{"compound": "orthorhombic ordered In0.5Ga0.5As0.5Sb0.5", "space_group": "P2221, No. 17", "method": "MACE-MPA-0 (machine-learned potential)", "formation energy [eV per atom]": -0.19}
{"compound": "hexagonal GeOS4Ti3", "space_group": "P-6m2, No. 187", "method": "PBEsol", "D(E) averaged from about 0.2 eV below to about 0.2 eV above EF [states/eV per atom]": 0.691}
{"compound": "SrPd2As2", "space_group": "I4/mmm", "system": "+1% biaxial strain in the (001) plane", "method": "revTPSS", "remark": "doubtful: the k-mesh, or the interpolation on it, may be too coarse", "D(E) averaged from about 0.2 eV below to about 0.2 eV above EF [states/eV per atom]": 0.393}
{"compound": "Cd2STe", "space_group": "P-4m2", "method": "PBEsol", "bulk modulus [GPa]": 51}
{"compound": "Na2NiO2", "space_group": "P-3m1", "method": "PBEsol", "formation energy [eV per atom]": -0.93}
{"compound": "hexagonal CuO", "space_group": "P63mc, No. 186", "method": "PBEsol", "D(E) averaged from about 0.2 eV below to about 0.2 eV above EF [states/eV per atom]": 1.113, "mean magnitude of the group velocity on the Fermi surface [10⁵ m/s]": 2.292, "arithmetic mean of the Voigt and Reuss shear moduli [GPa]": 19.81, "aggregate Young's modulus Y (VRH) [GPa]": 56.93, "elastic stiffness c11 [GPa]": 156.3, "elastic stiffness c12 [GPa]": 129.0, "experiment": "CuO (C2/c): shear modulus = 47 GPa (polycrystal, measured elastic data extrapolated to full density), Young's modulus = 125 GPa (polycrystal, measured elastic data extrapolated to full density)"}
{"compound": "wurtzite GaP", "method": "GW (G0W0 from PBE)", "calculated energy gap [eV]": 2.12, "experiment": "GaP (P63mc): band gap = 2.19 eV (nanostructure, film, 10 K, photoluminescence excitation)"}
{"compound": "trigonal CGeSi4", "space_group": "P3m1, No. 156", "method": "PBE+SOC", "calculated energy gap [eV]": 0.00}
{"compound": "Ga3Nb3N8", "space_group": "Pm", "system": "+1% biaxial strain in the (100) plane", "method": "PET-MAD-S 1.6 (machine-learned potential)", "mean atomic volume [Å^3/atom]": 14.1}
{"compound": "tetragonal CaMnSe3", "space_group": "I4/m, No. 87", "method": "PBE", "remark": "not the ground state", "D(E) averaged from about 0.2 eV below to about 0.2 eV above EF [states/eV per atom]": 0.327, "largest on-site spin moment [Bohr magnetons]": 3.037}
{"compound": "Al4P3As", "space_group": "Amm2", "method": "PBE", "direction-averaged hole mass mh (harmonic mean) [m₀]": 0.315, "arithmetic mean of the Voigt and Reuss shear moduli [GPa]": 46.28, "aggregate Young's modulus Y (VRH) [GPa]": 115.9}
{"compound": "rhombohedral O8Si3Ti", "space_group": "R3m, No. 160", "system": "strained +2.25% in shear between [0001] and [1-100]", "method": "PBE", "direction-averaged hole mass mh (harmonic mean) [m₀]": 1.454}
{"compound": "h-BN", "space_group": "P63/mmc, No. 194", "system": "+2% uniaxial strain parallel to [11-20]", "method": "HSE06@PBE", "calculated minimum direct energy gap [eV]": 4.736, "experiment": "BN (hexagonal (layered), P63/mmc): smallest direct gap = 6.42 eV (film, 300 K, photocurrent excitation spectroscopy)"}
{"compound": "tetragonal ordered CdSe0.5Te0.5", "space_group": "P-4m2, No. 115", "method": "PBE0", "calculated energy gap [eV]": 1.83}
{"compound": "trigonal ordered Ga0.5Al0.5As", "space_group": "P3m1, No. 156", "system": "(0001) plane strained biaxially by -2.4%, remaining dimensions unchanged", "method": "PET-OMat-S (machine-learned potential)", "minimum optical phonon frequency ω_min at the Γ point (imaginary modes negative) [cm⁻¹]": 58.08}
{"compound": "hexagonal AgIn", "space_group": "P-6m2, No. 187", "system": "biaxially strained by -2% in the (11-20) plane", "method": "PBEsol", "remark": "doubtful", "energy relative to the unstrained structure [meV atom⁻¹]": 4.801}